First-principles data

With DFT-PBEsol, we obtain for LaTi$_2$Ir$_3$ (P4/mmm) a G$_H$ of 79.76 GPa, a Young's modulus E in the Hill approximation of 208.4 GPa, a single-crystal elastic constant C11 of 265.9 GPa, a single-crystal elastic constant C12 of 113.6 GPa, a single-crystal elastic constant C13 of 133.6 GPa and a single-crystal elastic constant C33 of 338.2 GPa. With DFT-r2SCAN, we obtain for cotunnite-type MgH$_2$ a cell volume per atom of 8.1 Å³/atom. Experiment gives MgH2 (P42/mnm) a volume of 10.27 Å³/atom (diffraction). Calculations on Y6MoO12 (R-3) (-3% uniaxial strain along [11-20]) with DFT-r2SCAN (remark: without LO-TO splitting) yield a highest optical phonon frequency at Γ of 767 1/cm. Calculations on VNbMo$_6$ (P4/mmm) with DFT-r2SCAN yield a cell volume per atom of 15.6 Å³/atom. With DFT-HSE06, we obtain for Sc$_3$C$_2$ (P-3m1) a cell volume per atom of 16.7 Å³/atom. With DD-r2SCANH, we obtain for Ba4SbTe2I (I4/mmm) (on the lattice of Ba4SbTe2Br) a calculated bandgap energy of 1.51 eV. Calculations on ordered Ga$_{0.25}$Al$_{0.75}$P$_{0.75}$Sb$_{0.25}$ (R3m) with DFT-PBEsol yield a bulk modulus B of 75 GPa. Calculations on β-HgS (+1% strain along the [001] axis, no transverse cell relaxation) with Stillinger-Weber (force field) yield an elastic strain energy of 0.721 meV atom⁻¹ and a σ (uniaxial, tension positive) of 0.915 GPa. With evGW0@r2SCAN, we obtain for SrCaAuSb (F-43m) a calculated direct band gap of 0.815 eV. Calculations on MgTiO$_3$ (Cmcm) with DFT-r2SCAN yield a density of 4.135 g/cc, an average nearest-neighbor distance ⟨d$_{NN}$⟩ of 1.975 Å, a cell parameter a of 2.867 Å, a b of 9.369 Å, a unit cell dimension c of 7.185 Å and an average nearest-neighbor distance at the 6-coordinate Ti site of 1.963 Å. As measured, MgTiO3 (geikielite, R-3) has a density of 4.05 g/cm³ (natural mineral, specific gravity). With CHGNet 0.3.0 (machine-learned potential), we obtain for AlBNP (Pmm2) (-1% biaxial strain in the (010) plane) (remark: doubtful: it relaxed to a cell whose proportions differ from the given one's by over 8%) a cell volume per atom of 11.6 Å³/atom. With SOGGA, we obtain for Zr2TiCu (P4/mmm) a mean density of states in a window of roughly ±0.2 eV centred on E$_F$ of 0.784 states/eV per atom and an average Fermi velocity of 3.046 10⁵ m/s. With HSEsol, we obtain for Ni2CuSn (P63/mmc) a calculated bandgap energy of 0.00 eV. With DFT (LDA), we obtain for ZnTe (P6$_4$22) (ε_[0001] = +1.5%, uniaxial) a cell volume per atom of 24.8 Å³/atom. In the lab, unstrained ZnTe (F-43m) shows a volume of 28.22 Å³/atom (diffraction). Calculations on KZnHgAlS$_4$ (C2) with DFT-PBEsol yield an enthalpy of formation of -0.82 eV per atom. Calculations on ZnRh$_2$NiC (P4/mmm) with DFT (LDA) yield an enthalpy of formation of -0.12 eV per atom. With DFT-PBEsol, we obtain for SnGe2C (R3m) (-2% biaxial strain in the (0001) plane) a cell volume per atom of 18.6 Å³/atom. With DFT-HSE06, we obtain for Ca$_3$SiO (Imma) (biaxial ε$_∥$ = -2%, (001) plane) a lowest Γ-point phonon frequency excluding acoustic modes (imaginary reported as negative) of 26.68 1/cm. Calculations on La$_4$Au$_3$Ge (Pmm2) with MACE-MPA-0 (machine-learned potential) yield a cell volume per atom of 28.1 Å³/atom. With HSE03, we obtain for ordered Mg$_{0.5}$Zn$_{0.5}$Se (P-4m2) (pressurized to 4 GPa) a calculated direct band gap of 2.939 eV. With rVV10, we obtain for CuSnGe$_2$O$_6$ (R3) a cell volume per atom of 12.1 Å³/atom. With DFT-r2SCAN, we obtain for ZnCdSn3O8 (Cm) (+0.5% uniaxial strain along [010]) (remark: without LO-TO splitting) a highest optical phonon frequency at Γ of 670 1/cm. Calculations on Mn6InGaC2 (Fm-3m) (+2% uniaxial strain along [001]) with HISS yield a magnetization M of 2.41 μB/atom. Calculations on MgCdTe2 (P-4m2) (+3% biaxial strain in the (001) plane) with DFT-PBEsol yield an elastic strain energy of 6.396 meV atom⁻¹ and an average in-plane stress (σ$_{xx}$ + σ$_{yy}$)/2 (tensile > 0) of 1.007 GPa. With rMS-RPBEl, we obtain for SnPt$_2$S$_2$Se$_4$ (C2/m) (remark: doubtful: it includes the strain energy of another functional's geometry) an enthalpy of formation of -0.32 eV per atom. Calculations on Cs$_3$ClBr$_2$ (Immm) with optB88-vdW yield a cell volume per atom of 45.8 Å³/atom. With DFT (LDA), we obtain for Pb6SSe5 (C2/m) an enthalpy of formation of -0.56 eV per atom. With AM05, we obtain for SrPdAl3 (Fmm2) a mean density of states in a window of roughly ±0.4 eV centred on E$_F$ of 0.463 states/eV per atom. With DFT-r2SCAN, we obtain for ordered Mg$_{0.5}$Zn$_{0.5}$O (Pmmn) (pressurized to 8 GPa) a cell volume per atom of 9.1 Å³/atom. Calculations on ordered Al$_{0.75}$Ga$_{0.25}$Te$_{0.25}$Se$_{0.5}$S$_{0.25}$ (Pm) with PET-MAD-S 1.6+D3(BJ) (machine-learned potential) yield a cell volume per atom of 25.6 Å³/atom. Calculations on ZrSnTe$_4$ (P3m1) with r2SCAN+rVV10 yield a mean density of states in a window of roughly ±0.2 eV centred on E$_F$ of 0.258 states/eV per atom. With r2SCAN+D3(BJ)-ATM, we obtain for WRuIr$_2$ (Ama2) a cell volume per atom of 14.2 Å³/atom.